Compound	Space group	Case	Theory	Remark	Result	experiment
CoFe7B4	Amm2	at 12 GPa	OFR2	-	calculated electronic band gap 0.00 eV	-
V6CrGe	Pm-3	at 3 GPa	PBEsol	-	calculated electronic band gap 0.00 eV	-
SrCu2NiF8	P2/m	-	r²SCAN	not the ground state; doubtful: it includes the strain energy of another functional's geometry	ΔE_f -2.45 eV per atom	-
Hf4ZrS9Te	P3m1	-	r²SCAN+D3(BJ)	-	electronic DOS in a window of about ±0.4 eV centered on the Fermi energy 0.170 states/eV per atom	-
N	Immm	at 1.5 GPa	HSE06+BSE	-	lowest direct exciton binding energy 5.623 eV; energy of the lowest optically active exciton 7.528 eV; lowest photon energy hν with α ≥ 10 μm⁻¹ 7.431 eV; reflectance at 589 nm 3.640 %; refractive index at 589 nm 1.472	N2 (solid) at ambient pressure: refractive index 1.22 (4 K)
Ba2SnO2Se2	P21/m	-	r²SCAN	-	volume 24.9 Å^3/atom	-
In2HfBr2I4	C2/m	+1.5% biaxial strain in the (100) plane	HSE06	-	m_e* 1.07 m_e	-
Y5NiS4	I4/m	-	MACE-MPA-0 (machine-learned potential)	-	lowest optical-branch frequency at the BZ center (negative for an imaginary mode) 94.70 1/cm	-
Mo2WMn6Si3	C2/m	-	HSE06	-	calculated electronic band gap 0.00 eV	-
PbHgS2	P4/mmm	-	PBEsol	-	bulk modulus B_0 67 GPa	-
hexagonal FeGe	P6/mmm	+1.6% uniaxial strain along [11-20]	AM05	-	electronic DOS in a window of about ±0.2 eV centered on the Fermi energy 0.873 states/eV per atom; electron spin polarization in an energy window around E_F -59.64 %; largest single-site spin moment (m_max) 1.436 μ_B	unstrained FeGe (B35-type hexagonal kagome (CoSn type), P6/mmm): ordered moment 1.5 μB (single crystal, for Fe, neutron scattering)
stannite Ag2ZnSiSe4	I-42m	-1.5% biaxial strain in the (001) plane, other dimensions held	rev-vdW-DF2	-	calculated electronic band gap 0.35 eV	-
V2CoIn	Immm	-	MS-PBEl	-	electronic DOS in a window of about ±0.2 eV centered on the Fermi energy 1.029 states/eV per atom; mean Fermi speed 2.312 10⁵ m/s	-
CoCu2Ti4	R-3m	-	SevenNet-0 (machine-learned potential)	-	ΔE_f -0.07 eV per atom	-
C14H24Si2	C2/m	-	r²SCAN+rVV10	doubtful	reciprocal of the direction-averaged inverse hole effective mass 2.715 m_e	-
GeSi2	P-3m1	-	PBEsol	-	volume 20.9 Å^3/atom	-
CrAgNi2	F222	-	PBEsol	-	ΔE_f 0.28 eV per atom	-
Cs3Na6SbAs2O12	I222	-	HSE06	-	calculated electronic band gap 4.63 eV	-
La2Dy2Ge2O	I4/mmm	-	SevenNet-0 (machine-learned potential)	-	shear modulus (VRH average) 20.84 GPa; isotropic Young's modulus in the Voigt–Reuss–Hill (VRH) scheme 57.35 GPa; elastic modulus C11 152.0 GPa; elastic modulus C12 78.95 GPa; elastic modulus C13 48.47 GPa; elastic modulus C33 83.67 GPa	-
ordered In0.8Ga0.2N	I-4	-	PET-OMat-S (machine-learned potential)	-	elastic modulus C44 90.25 GPa; Poisson's ratio (Hill) 0.286; empirical Vickers hardness estimate 9.553 GPa; polycrystalline longitudinal sound velocity 5.666 km s⁻¹; speed of sound (shear waves, polycrystal) 3.102 km s⁻¹; θ_D^el 416.4 K	-
TaNbV2O6	R3	-	PBEsol	-	volume 10.6 Å^3/atom	-
C2N4O4S3	C2/c	-	GW (G₀W₀@r²SCAN)	-	calculated electronic band gap 3.98 eV	-
LaCuNiGe2	I-4m2	-	MACE-MPA-0 (machine-learned potential)	-	volume 17.9 Å^3/atom	-
iron monoboride (FeB)	Cmcm	-	TPSS	-	electronic DOS in a window of about ±0.2 eV centered on the Fermi energy 0.715 states/eV per atom; mean Fermi speed 3.004 10⁵ m/s; electron spin polarization in an energy window around E_F -44.40 %; largest single-site spin moment (m_max) 1.492 μ_B	FeB (Pnma): ordered moment 1.1 μB (for Fe, 4 K, magnetisation)
LiNO3	R-3c	+1.5% uniaxial strain along [1-100], other dimensions held	HSE06@PBE	-	calculated electronic band gap 5.23 eV	-
ReWCr10	P-1	-	PBEsol	-	ΔE_f 0.04 eV per atom	-
Cd2Hg5S7	R3m	-	PET-OMat-S (machine-learned potential)	-	lowest optical-branch frequency at the BZ center (negative for an imaginary mode) 17.41 1/cm	-
AsCl5	C2/m	-	HSE06+D3	-	volume 28.5 Å^3/atom	-
Mg2La2Sb2O	I4/mmm	-	HSE06	-	electronic DOS in a window of about ±0.2 eV centered on the Fermi energy 0.459 states/eV per atom; shear modulus (VRH average) 44.55 GPa; isotropic Young's modulus in the Voigt–Reuss–Hill (VRH) scheme 111.0 GPa; elastic modulus C11 116.2 GPa; elastic modulus C12 62.65 GPa; elastic modulus C13 37.90 GPa	-
titanium mononitride (TiN)	P-6m2	-	r²SCAN	-	volume 9.8 Å^3/atom	TiN (Fm-3m): volume 9.49 Å³/atom (diffraction)
Ir4AgCu	Amm2	-	HISS	-	volume 14.0 Å^3/atom	-
Ca2ZrPdO6	Fm-3m	-	PBEsol	without LO-TO splitting	ω_max(Γ) 854 1/cm	-